Calculations on HfZrCl4Br4 [P2] with HSE06+D3(BJ) yield a volume of 29 Å³/atom.

With r2SCAN+D4, we obtain for Mg5CaAs4 [P-3m1] a volume of 22 Å³/atom.

With PBEsol, we obtain for CuScSSe [C2/m] a volume of 19 Å³/atom.

Calculations on Sn2ZnSr [P21/m] with PET-OMat-S (machine-learned potential) yield a volume of 28 Å³/atom.

Calculations on CoCu2Ca2O2S2 [I4/mmm] with MACE-MPA-0 (machine-learned potential) (remark: doubtful: it relaxed to a cell whose proportions differ from the given one's by over 8%) yield a volume of 15 Å³/atom.

Calculations on B1 PbS with PBEsol yield a volume of 26 Å³/atom. Measurements on it find a volume of 25.98 Å³/atom (200 K, diffraction).

Calculations on Pb5Se2Te3 [R-3m] with PET-MAD-S 1.6 (machine-learned potential) yield a volume of 33 Å³/atom.

With r2SCAN+D3(BJ), we obtain for Zn2PdAgTi8 [I4/mmm] a volume of 16 Å³/atom.